Simulation summary

r2SCAN meta-GGA predicts that the (11-20) surface of TiSi15C16 (P3m1) has a surface formation energy of 3.0 J/m^2.
Boltzmann equation in PET-MAD, on a structure that the potential relaxed and DFT didn't predicts that LiLuZnP2 (P3m1) (temperature: 300) has a directionally averaged lattice contribution to the thermal conductivity at 300 K (MLFF + BTE) of 7.78 W/(m·K), a lattice thermal conductivity (LTC) along the highest-LTC direction, MLFF-based BTE, 300 K of 8.41 W/(m·K), a lattice contribution to the thermal conductivity at 300 K, minimized over direction (Boltzmann equation, ML interatomic potential) of 6.53 W/(m·K), a max-to-min anisotropy ratio of the phonon thermal conductivity at 300 K from BTE calculations with a machine-learned force field of 1.29, a directionally averaged lattice thermal conductivity κL of the isotopically pure crystal at 300 K from the phonon BTE with an ML potential of 7.84 W/(m·K) and a mean ratio of phonon linewidth to phonon frequency at 300 K from the Boltzmann equation with MLIP force constants of 1.59 %.
HSE06 hybrid DFT predicts that NbHfBaCsO6 (F-43m, no. 216) has a theoretical VBM–CBM gap of 3.8 eV.
r2SCAN meta-GGA predicts that ordered In0.5Ga0.5N (I-42d, no. 122) has a shear modulus μ of 79 GPa and a modulus of elasticity in tension of 204 GPa.
r2SCAN meta-GGA gives BeGaB (F-43m) a shear modulus μ of 116 GPa and a modulus of elasticity in tension of 275 GPa.
Boltzmann equation in r2SCAN+U, with Cr's mass set to 27 gives Cr2Ni2Ge2O9 (P-3c1, no. 165) (temperature: 300, mass of: Cr, mass: 27.0) an average phonon linewidth-to-frequency ratio at 300 K from the r2SCAN+U Boltzmann transport equation with the mass of one element modified of 0.93 %, an off-diagonal fraction of the phonon thermal conductivity at 300 K in an r2SCAN+U BTE calculation with the mass of one atomic species changed of 2.91 %, a 4ph share of the total scattering rate of heat-carrying phonons at 300 K (r2SCAN+U phonon BTE, mass substitution on one element) of 2.3 % and a Λ50 at 300 K (phonon BTE, r2SCAN+U, mass of one element changed) of 112.9 nm.
r2SCAN meta-GGA gives AuCu3H (Pm-3m, no. 221) a net magnetization of 0.0 Bohr magnetons per atom.
Boltzmann equation in r2SCAN+U gives VMg2O3 (C2/m, no. 12) (remark: without scattering by spins) a ratio of maximum to minimum directional lattice thermal conductivity at 300 K from the Boltzmann transport equation with r2SCAN+U of 1.25, a κ_lat along the lowest-conductivity axis (T = 300 K, BTE, r²SCAN+U) of 21.82 W/(m·K), an orientation-averaged phonon thermal conductivity at T = 300 K from r²SCAN+U Boltzmann transport calculations of 24.67 W/(m·K) and a κl,avg at T = 300 K and grain size d = 20 nm from r²SCAN+U of 8.5 W/(m·K).
r2SCAN meta-GGA predicts that CuLiO (I41/acd, no. 142) has a static dielectric constant ε0 of 8.
AMSET without the carriers' screening of phonons (r2SCAN's bands fitted to HSE06's, with spin-orbit coupling) predicts that In2S3 (P3112) (temperature: 300, bands: hse06, carriers: electrons, doping: 19) has an n-type Seebeck coefficient S (10¹⁹ cm⁻³, 300 K, AMSET) of -265 μV K⁻¹, an AMSET-calculated power factor (PF) at 300 K, maximised over electron concentration of 3.2 μW/(cm K²), an AMSET power factor at 300 K and optimal electron doping along the most favourable axis of 3.3 μW/(cm K²), an n-type power factor anisotropy at 300 K (AMSET, best-axis peak over worst-axis value at the same doping) of 1.1 and a peak dimensionless figure of merit for electron carriers at 300 K with an assumed phonon thermal conductivity κph of 0.09.
r2SCAN meta-GGA predicts that gamma-Mg2GeO4 has an average volume per atom of 10 Å3/atom. In the lab, it shows a volume of 10.01 Å³/atom (diffraction).
r2SCAN meta-GGA predicts that Sc3Ba8Sb5O24 (Pm-3m, no. 221) has a net magnetization of 0.0 Bohr magnetons per atom.
r2SCAN+rVV10 gives Cu3K2Se2Br (R-3m, no. 166) a ρ of 3.84 g cm⁻³, an E_hull (compound itself excluded from the hull) of 70 meV per atom and an E_coh per atom of 3.47 eV/atom.
r2SCAN+rVV10 predicts that the (110) surface of Na2PdP2 (Cmcm) has a surface formation energy of 0.4 J/m^2.
r2SCAN meta-GGA predicts that the (110) facet of Nb12Ge3Sb (Fm-3, no. 202) has a surface formation energy of 2.0 J/m^2.
r2SCAN meta-GGA gives Te2S (C2, no. 5) an average volume per atom of 32 Å3/atom.
r2SCAN meta-GGA gives Pd6CeO8 (Immm, no. 71) a theoretical VBM–CBM gap of 0.1 eV.
r2SCAN+U predicts that Ta7Cu3O19 (C2, no. 5) has a ρ of 8.48 g cm⁻³ and an E_hull (compound itself excluded from the hull) of 17 meV per atom.
r2SCAN meta-GGA predicts that Cd3Sb2O8 (P-1) has a net magnetization of 0.0 Bohr magnetons per atom.
DFT (PBEsol) predicts that AlY3Si5 (I41md, no. 109) has an average volume per atom of 19 Å3/atom.
r2SCAN meta-GGA gives the (0001) surface of Li2Nb3N4 (R-3m) a work function of 2.4 eV.
r2SCAN meta-GGA predicts that the (103) facet of CO2 (P42/mnm, no. 136) has a surface formation energy of 0.1 J/m^2.
r2SCAN meta-GGA gives MgAl4Ti5N10 (P3m1) a bulk modulus B of 236 GPa.
r2SCAN meta-GGA gives Pd3Hf4Se (Amm2, no. 38) a shear modulus μ of 45 GPa and a modulus of elasticity in tension of 122 GPa.